DFT results

When Sc₄Au₂CuGa(112̄0) surface (R3̄m, #166) (thickness t = 7.0 Å) is calculated with r²SCAN, the calculated band gap is 0.00 eV. When In₃Ga₂P₄Sb (Cm, #8) is calculated with sX-LDA, the calculated band gap is 0.00 eV. When SrPdAgAs₂ (P4/nmm, #129) is calculated with MS-B86bl, the calculated band gap is 0.00 eV. When BaSr₂V₂O₈ (R3m, #160) is calculated with r²SCAN, the calculated band gap is 4.08 eV. We ran PBEsol on Hf₂CBi(112̄0) surface (P6₃/mmc, #194) (thickness t = 5.1 Å) and found that its calculated band gap is 0.00 eV. We ran HSE06 on MgAgCu₂ (I4/mmm, #139) and found that its calculated band gap is 0.00 eV. We ran HSE06 on the (100) surface of Y2Au2Pb (P42/mnm) (11.9 Å film) and found that its calculated band gap is 0.00 eV. When the (001) surface of ScPdSi (Pnma) (11.2 Å film) is calculated with HSE06, the calculated band gap is 0.00 eV. As measured, bulk ScPdSi (Pnma) has a band gap of 0 eV (a metal, no gap). When the (110) surface of BeO (F-43m) (10.8 Å film) is calculated with HISS, the calculated band gap is 8.26 eV. Experimentally, bulk BeO (adamantine) has a band gap of 10.5 eV (300 K). We ran HSE06 on Hf₂Mo₂C₃(110) surface (C2/m, #12) (thickness t = 9.0 Å) and found that its calculated band gap is 0.00 eV. We ran TM on a 2D sheet of Zr₃S₂Se₄ (C2/m, #12) (1-layer) and found that its calculated band gap is 0.76 eV. We ran TASK on the (010) surface of AgInSeTe (Cc) (4.4 Å film) and found that its calculated band gap is 2.57 eV. When AgGaSTe(010) surface (Cc, #9) (thickness t = 8.4 Å) is calculated with mBEEF, the calculated band gap is 1.70 eV. We ran HSE06 on copper(III) oxide (Cu₂O₃) (Fdd2, #43) and found that its calculated band gap is 1.55 eV. We ran HISS on Ta₂Ru₃IrAl₂ (P4mm, #99) and found that its calculated band gap is 0.00 eV. We ran HSE06 on Co₂PtPd (P4/nmm, #129) and found that its calculated band gap is 0.00 eV. We ran HSE06 on Cs₄Cu₃AgO₄ (Fmm2, #42) and found that its calculated band gap is 2.51 eV. When NbRh(001) surface (P2₁/m, #11) (thickness t = 9.7 Å) is calculated with HSE06, the calculated band gap is 0.00 eV. Measurements on bulk NbRh (phase not stated) find a band gap of 0 eV (a metal, no gap). When La₂Ni₂In (P4/mbm, #127) is calculated with LDA, the calculated band gap is 0.00 eV. When it is measured, the band gap is 0 eV (a metal, no gap). When Sc₄PS₄(110) surface (I4/m, #87) (thickness t = 17.3 Å) is calculated with LDA, the calculated band gap is 0.00 eV. When Pt₈CuAg₃ (P4̄m2, #115) is calculated with HSEsol+SOC, the calculated band gap is 0.00 eV. When La₂OSe₂(110) surface (Cmc2₁, #36) (thickness t = 16.1 Å) is calculated with r²SCAN, the calculated band gap is 1.83 eV. We ran HSE06 on a (112̄0)-oriented surface of cobalt aluminide (CoAl) (P3m1, #156) (thickness t = 5.3 Å) and found that its calculated band gap is 0.00 eV. Experiment gives bulk CoAl (Pm-3m) a band gap of 0 eV (metallic, no gap). When Zr₂GaC(112̄0) surface (R3̄m, #166) (thickness t = 6.6 Å) is calculated with LDA, the calculated band gap is 0.00 eV. When Ta₅VMo₄(110) surface (P4/mmm, #123) (thickness t = 6.8 Å) is calculated with r²SCAN, the calculated band gap is 0.00 eV. We ran HSE06+D3(BJ) on Zr3SSe3Te2 (Cm) and found that its calculated band gap is 0.34 eV. We ran v2-sregTM on Sr₂AgGa(110) surface (P4/mmm, #123) (thickness t = 13.5 Å) and found that its calculated band gap is 0.00 eV. We ran HSE03 on La₃AuAg₃(010) surface (Imm2, #44) (thickness t = 9.4 Å) and found that its calculated band gap is 0.00 eV. When Na₃LiWO₅ (P1̄, #2) is calculated with N12-SX, the calculated band gap is 5.32 eV. We ran HSE06 on Sn₂HgBi₂(100) surface (P1̄, #2) (thickness t = 4.4 Å) and found that its calculated band gap is 0.00 eV. We ran ωB97X on MoOICl₃ (P1, #1) and found that its calculated band gap is 5.04 eV. We ran vdW-DF3-opt2 on AgCdInSe₃(010) surface (Cm, #8) (thickness t = 8.5 Å) and found that its calculated band gap is 0.99 eV.